Simulation summary

[DFT (PBE)] Al2AsSb in R3m: harmonic mean of the directional hole effective masses = 0.206 m_e
[DFT-LDA] Ga₂SeTe₂, 2D sheet: electronic DOS in a window of about ±0.2 eV centered on the Fermi energy = 0.390 states/eV per atom
[DFT (PBEsol)] Si₅GeSb₈ in Pm, no. 6: unit-cell parameter a = 10.78 Å, unit-cell parameter b = 4.341 Å, c-axis length = 10.81 Å, crystallographic density D_x = 4.467 g/cm³, mean nearest-neighbour (NN) spacing = 2.624 Å, β (conventional cell) = 119.2 deg
[PBE+D3(BJ)] β-Sn in I41/amd, -0.8% uniaxial strain along [110]: electronic DOS in a window of about ±0.2 eV centered on the Fermi energy = 0.467 states/eV per atom, average Fermi velocity = 12.87 10⁵ m/s, E_strained − E_unstrained = 0.441 meV atom⁻¹, uniaxial stress (tension positive) = -0.584 GPa
[DFT-LDA] Al₃InSc₂N₆ in Amm2, no. 38: harmonic mean of the directional hole effective masses = 0.587 m_e
[PBE+D3] InS, 2D sheet, biaxially strained in plane by +0.8%: E_strained − E_unstrained = 1.051 meV atom⁻¹, mean in-plane stress (σ_xx + σ_yy)/2 (negative in compression) = 0.566 N/m
[DFT (PBEsol)] Ir₃CrSi₄ in R3, no. 146: electronic DOS in a window of about ±0.2 eV centered on the Fermi energy = 0.645 states/eV per atom, electron spin polarization in an energy window around E_F = 17.38 %, largest atomic spin magnetic moment = 0.392 Bohr magnetons
[GFN1-xTB (tight binding)] ZrTiS2Se2, sheet, +0.5% uniaxial strain along a shortest lattice vector: calculated minimum direct energy gap = 0.226 eV
[DFT (PBE)] LiFeSnO4 in I-4m2 (remark: doubtful): calculated energy gap = 1.02 eV
[r2SCAN meta-GGA] Sb4Se3Te3, sheet, +3% biaxial strain in its plane (remark: doubtful): VBM depth below vacuum = 5.27 eV
[HSE06 hybrid DFT] cubic GaAs, ε = +4.5% along [110], all other strain components zero: calculated minimum direct energy gap = 0.561 eV [lab value: unstrained GaAs (sphalerite, F-43m): band gap 1.43 eV (at Γ)]
[DFT (PBEsol)] ZnPbTe₂ in R3̄m, no. 166: formation enthalpy = -0.23 eV/atom
[AM05] A15 V₃Si, at the lattice parameters of V₃Ge (remark: doubtful: the average over energy may be far from the value at the Fermi level itself, and can even change the other way): electronic DOS in a window of about ±0.2 eV centered on the Fermi energy = 1.527 states/eV per atom
[DFT (PBE)] CsCl-type ZnY, under biaxial strain of +1% in the (111) plane: frequency of the lowest Γ-point optical mode (negative values denote imaginary frequencies) = 144.9 1/cm
[r2SCAN+D3(BJ)] SnVS₂Se₂ in P3m1, no. 156, under biaxial strain of +1.6% in the (0001) plane: average volume per atom = 22.3 A^3/atom
[DFT (PBEsol)] Nb₄HfC₂N₃ in R3m, no. 160, external pressure of 4 GPa: electronic DOS in a window of about ±0.2 eV centered on the Fermi energy = 0.322 states/eV per atom
[BLYP] Ga₄NPAs₂ in I4̄, no. 82: average volume per atom = 20.8 A^3/atom
[r2SCAN meta-GGA] cubic SnTe, under biaxial strain of +2% in the (110) plane: average volume per atom = 33.2 A^3/atom [lab value: unstrained SnTe (Fm-3m): volume 31.55 Å³/atom (diffraction)]
[GW (G₀W₀@PBE)] AlGaN₂ in P3m1, no. 156: calculated energy gap = 4.08 eV
[PET-OMAD-S+D3(BJ) (machine-learned potential)] HfSi₃C₄ in R3m, no. 160: average volume per atom = 11.4 A^3/atom
[DFT (PBE)] Ni₃FeB₂ in Fmm2, no. 42, under biaxial strain of -0.75% in the (100) plane: longest center-to-vertex distance in the B coordination polyhedron = 2.148 Å, lattice strain Δd/d_0 of the (100) planes = 0.729 %
[DFT (PBE)] Mn2OSe in R-3m: net magnetic moment μ = 0.00 μ_B/atom
[r2SCAN meta-GGA] Sn₄GeSi₃ in Pmm2, no. 25: average volume per atom = 27.5 A^3/atom
[DFT (PBEsol)] MnCo2Ge in Fm-3m: average volume per atom = 11.4 A^3/atom
[MACE-MPA-0 (machine-learned potential)] Sr2HfRuO6 in I4/m: average volume per atom = 13.3 A^3/atom
[DFT (PBEsol)] ZrSiS in P4/nmm, no. 129, under biaxial strain of -2.4% in the (001) plane: lattice strain Δd/d_0 of the (001) planes = 1.850 %
[PBE+D3(BJ)] MoW₃Se₈ in Pmm2, no. 25, under biaxial strain of +0.75% in the (010) plane (remark: doubtful): electron effective mass = 0.74 m_e
[DFT (PBE)] CdCoO2 in R-3m, +3.6% biaxial strain in the (0001) plane: net magnetic moment μ = 0.76 μ_B/atom
[DFT (PBEsol)] Be₃AlPBi₂ in P6̄m2, no. 187: electronic DOS in a window of about ±0.2 eV centered on the Fermi energy = 0.241 states/eV per atom
[DFT (PBE)] GeSnO4 in Cmmm: average volume per atom = 11.4 A^3/atom
[DFT (PBEsol)] L10 FeNi in P4/mmm, no. 123, optimized from a Cmmm geometry: crystallographic density D_x = 8.829 g/cm³, mean nearest-neighbour (NN) spacing = 2.473 Å, unit-cell parameter a = 2.473 Å, c-axis length = 3.523 Å, shortest Ni nearest-neighbor distance = 2.473 Å [lab value: a = 2.533, c = 3.582 Å (tetrataenite, X-ray diffraction); FeNi (tetrataenite, P4/mmm): density 8.275 g/cm³ (calculated from cell)]
[DFT (PBE)] Nb₃TaSn₂Ge₄Sb₂ in I4mm, no. 107: electronic DOS in a window of about ±0.4 eV centered on the Fermi energy = 0.334 states/eV per atom